Q: What does r²SCAN+U give for Sr₂VO₃ in P3̄m1, No. 164?
A: The density ρ is 5.32 g/cc and the energy relative to competing phases is 125 meV atom⁻¹.

Q: What does r²SCAN give for LuPtGa₅ in P4/mmm, No. 123?
A: The density ρ is 9.55 g/cc, the energy relative to competing phases is 23 meV atom⁻¹, the atomization energy per atom is 4.02 eV atom⁻¹ and the N(E_F) is 0.32 per eV per atom.

Q: What does r²SCAN give for the (110) surface of zincblende MgS (atoms: as cut)?
A: The semilocal ionization energy is 5.71 eV and the electron affinity at the semilocal level is 1.54 eV.

Q: What does r²SCAN+rVV10 give for SrAu₃In₃ in Pmmn, No. 59?
A: The enthalpy of formation is -0.5 eV atom⁻¹.

Task: estimate the r²SCAN, for its lowest face result for NaLa2TaO6 in P21/c.
Answer: specific surface energy 0.97 J m⁻² and surface ionization energy 4.43 eV

Task: estimate the r²SCAN result for TiPtZn₂ in Fm3̄m, No. 225 (no spin).
Answer: density ρ 10.86 g/cc, atomization energy per atom 3.85 eV atom⁻¹ and N(E_F) 0.561 per eV per atom

Q: What does r²SCAN, against HSE06's band edges give for a chromium dopant on a gallium site in ordered Ga₀.₅Al₀.₅Sb in R3m, No. 160?
A: The E_A − E_V is 0.38 eV and the depth of the defect's deepest level from the nearer band edge is 0.38 eV.

Q: What does QSGW give for CaZnO₂ in Pnma, No. 62?
A: The E_g^dir (QSGW) is 5.70 eV.

Q: What does r²SCAN give for Cu₃TaSe₃S in R3m, No. 160?
A: The static permittivity ε_s in the screened Coulomb potential of a point charge is 6.7.

Task: estimate the r²SCAN result for the (01-12) surface of MoCr7 in R-3m (no spin).
Answer: WF 4.8 eV

Task: estimate the r²SCAN result for kappa-Na₂Si₂O₅.
Answer: density ρ 2.60 g/cc, energy relative to competing phases -9 meV atom⁻¹ and atomization energy per atom 5.58 eV atom⁻¹
When Na2Si2O5 (natrosilite (β), P21/c) is measured, the density is 2.48 g/cm³ (measured specific gravity).

Q: What does vdW-DF3-opt2 give for the (0001) surface of Y₃C₂ in P3̄m1, No. 164?
A: The surface formation energy is 0.6 J m⁻².

Task: estimate the r²SCAN result for SrGa2Si2O8 in C2/c.
Answer: density ρ 3.74 g/cc, energy relative to competing phases 19 meV atom⁻¹ and atomization energy per atom 5.81 eV atom⁻¹

Q: What does HSE06 give for Ba₂InO₃Cl in P4/nmm, No. 129?
A: The calculated E_g is 3.4 eV.

Task: estimate the r²SCAN+rVV10 result for ZnSnBiAs in R3m, No. 160.
Answer: B_0 50 GPa

Task: estimate the r²SCAN result for the (311̄) surface of Hf₂Ti₂C₃ in C2/m, No. 12 (remark: on (31−1), with the saddle 0.55 eV below the gas).
Answer: dissociative adsorption barrier of gas-phase H₂O (r2SCAN) 0.00 eV

Q: What does r²SCAN+U give for stoiberite (Cu₅V₂O₁₀)?
A: The enthalpy of formation is -1.4 eV atom⁻¹.

Q: What does a hybrid's calculation of manganese's light (HSE06 ΔSCF on r²SCAN+U's structure, scaled to measurement) give for orthorhombic ZnGeN₂?
A: The emission energy E_em of Mn²⁺ is 2.083 eV.

Q: What does r²SCAN+rVV10 give for Sc3SbSe2 in P-3m1?
A: The magnetic moment is 0.0 μB/atom.

Q: What does r²SCAN give for MgZnSe2 in I-42d?
A: The ionisation energy of a hydrogen-like donor is 41.7 meV, the effective donor Bohr radius a_D is 21.7 angstrom and the static permittivity ε_s in the screened Coulomb potential of a point charge is 8.0.

Task: estimate the r²SCAN result for CaFe2O4-type BaGd₂O₄.
Answer: largest atomic magnetic moment 6.85 Bohr magnetons, magnetization 0.00 T and energy by which FM order is favored over the best competing order -3 meV per magnetic atom

Task: estimate the r²SCAN result for HoHfN₂ in P4/mmm, No. 123.
Answer: particle elongation (Gibbs–Wulff construction) 1.1, flatness of the Wulff construction 1, area fraction of the dominant facet family in the Wulff shape 69 %, Wulff-averaged surface energy 1.34 J m⁻², formation energy of a 5 nm nanoparticle -1.781 eV atom⁻¹ and proportion of the equilibrium crystal habit covered by {001} faces 31.3 %

Q: What does r²SCAN give for Nb5Si4 in Pnma?
A: The magnetic moment is 0.0 μB/atom.

Q: What does r²SCAN+rVV10 give for an interstitial chlorine atom in GeAsTe₂ in P4/mmm, No. 123?
A: The ΔV on adding one Cl atom is 140.6 Å3 and the net cell magnetic moment change ΔM for one added Cl atom is 0.00 Bohr magnetons.